Computed values

[HSE06 with spin-orbit coupling] GaAl2Sb3 (Imm2): difference between the direct and fundamental band gaps (HSE06+SOC) = 0.15 eV, HSE06 energy gap without minus with spin-orbit interaction = 0.21 eV
[hybrid DFT (HSE06)] Sn2GeS3 (Pnma): theoretical smallest direct band-gap energy Eg,dir = 1.40 eV, theoretical electronic band gap Eg with SOC included = 1.21 eV
[DFT (r2SCAN)] CrB (Pnma): density = 6.18 g/cm³, E_hull (compound itself excluded from the hull) = 32 meV atom⁻¹, E_coh per atom = 5.23 eV atom⁻¹, DOS at the Fermi level = 0.87 per eV per atom [measured: CrB (orthorhombic (ξ), Cmcm): density = 6.05 g/cm³ (pycnometry)]
[DFT (r2SCAN)] MnFe4NiAl4 (R3m): E_form = -0.3 eV atom⁻¹
[DFT (r2SCAN)] MnPdGe (Ima2): cell volume per atom = 15 A^3/atom [measured: MnPdGe (P-62m): volume = 15.17 Å³/atom (diffraction)]
[the study of adsorption in HSE06 (starting from r2SCAN's structures)] CaCu3Al2 (Cmmm), (110) surface: ΔE_ads(NH) at the HSE06 level = -0.73 eV, ΔE_ads(NH2) at the HSE06 level = -0.78 eV, ΔEad(NH) − ΔEad(NH2) from hybrid DFT (HSE06) = 0.05 eV
[DFT (r2SCAN)] MgSm2SiO6 (P2_1/c) (remark: 4f moments left out): total magnetic moment per atom = 0.0 Bohr magnetons per atom
[hybrid DFT (HSE06)] Be2SiS2Br4 (Ibam): theoretical band gap = 4.4 eV
[r2SCAN+rVV10] GeTe2 (P2_1/c): cell volume per atom = 34 A^3/atom
[DFT (r2SCAN)] Sr2TeF2 (I4/mmm): bulk modulus B0 = 51 GPa
[r2SCAN+rVV10] HfRaTe3 (Pnma): density = 7.46 g/cm³, E_hull (compound itself excluded from the hull) = 47 meV atom⁻¹, E_coh per atom = 4.51 eV atom⁻¹
[DFT (r2SCAN)] Ti3RhSe6 (R-3), (0001) surface (remark: on (0001), next to Rh): DFT-r2SCAN reaction barrier for H2 dissociation from the adsorbed molecular precursor = 0.29 eV, final-state energy for H2 dissociation onto adjacent sites (r2SCAN) = -0.21 eV, TS energy for H2 bond scission calculated with the r2SCAN meta-GGA = -0.08 eV
[r2SCAN+rVV10] CdSnBi2 (I-42d): shear modulus = 14 GPa, Young's modulus (Y) = 36 GPa
[DFT (r2SCAN)] Nb2Fe2CoSi (Cmcm), (001) surface: work function φ = 4.1 eV
[r2SCAN+rVV10] CuTlS (Pnma): density = 7.39 g/cm³, E_coh per atom = 3.47 eV atom⁻¹
[DFT (r2SCAN)] V17S32 (R3m): max. atomic moment = 2.00 μ_B, magnetization = 0.12 T, energetic preference for ferromagnetism over the lowest-lying alternative ordering = -5 meV per magnetic atom
[DFT (r2SCAN)] Ni2Ge (P-62m): E_form = -0.3 eV atom⁻¹ [measured: Ni2Ge (Pnma): formation enthalpy = -26.3 kcal/mol (298 K)]
[r2SCAN+rVV10] IrAl3Te6 (P-31c), (21-31) surface: surface formation energy = 0.4 J m-2
[DFT (r2SCAN)] HfTi3C3N (P21/m), (101) surface (remark: on (101), N next to Hf, H to C and Hf): DFT-r2SCAN reaction barrier for NH3 dissociation from the adsorbed molecular precursor = 0.82 eV, TS energy for NH3 bond scission calculated with the r2SCAN meta-GGA = -0.15 eV
[DFT (r2SCAN)] SmCaSi2 (Pmmn): shear modulus = 53 GPa, Young's modulus (Y) = 127 GPa
[DFT (r2SCAN)] Sn(PO4)(OH)·H2O (P-1), (100) surface: surface formation energy = 0.4 J m-2
[r2SCAN+rVV10] Y2CaTe4 (Pnma): theoretical band gap = 1.7 eV
[r2SCAN+U+rVV10] CrCuO4 (C2/c): shear modulus = 40 GPa, Young's modulus (Y) = 98 GPa
[DFT (r2SCAN)] MgDyB5O10 (P2_1/c): shear modulus = 76 GPa, Young's modulus (Y) = 198 GPa
[DFT (r2SCAN)] TiGeF6 (P-1): shear modulus = 8 GPa, Young's modulus (Y) = 18 GPa
[DFT (r2SCAN)] Sn7TiO16 (Immm), (100) surface: surface formation energy = 1.2 J m-2
[DFT (r2SCAN)] WAu2Ba4O6 (P-3m1): total magnetic moment per atom = 0.0 Bohr magnetons per atom
[DFT (r2SCAN)] Al2LaGe2 (P-3m1), (0001) surface: surface formation energy = 0.8 J m-2
[r2SCAN+rVV10] Tl2S (P6_3/mmc): average surface energy of the equilibrium crystal shape = 0.29 J m-2, surface area fraction of the dominant form on the equilibrium crystal shape = 43 %, flatness of the Wulff construction = 2.3, equilibrium crystal shape (ECS) elongation = 1, sphericity Ψ of the equilibrium particle shape = 0.85, formation energy of a 5-nanometer particle = -0.325 eV atom⁻¹
[DFT (r2SCAN)] Na2Ge2O5 (Ima2), (411) surface (remark: perhaps lowered by a distortion): surface formation energy = 0.9 J m-2
[r2SCAN+rVV10] Cs7BaSiAs7S16 (P1): shear modulus = 10 GPa, Young's modulus (Y) = 26 GPa
[r2SCAN+rVV10] Y18CsN18 (P4/mmm): average surface energy of the equilibrium crystal shape = 0.45 J m-2, surface area fraction of the dominant form on the equilibrium crystal shape = 74 %, flatness of the Wulff construction = 5.85, equilibrium crystal shape (ECS) elongation = 1, sphericity Ψ of the equilibrium particle shape = 0.56, formation energy of a 5-nanometer particle = -1.791 eV atom⁻¹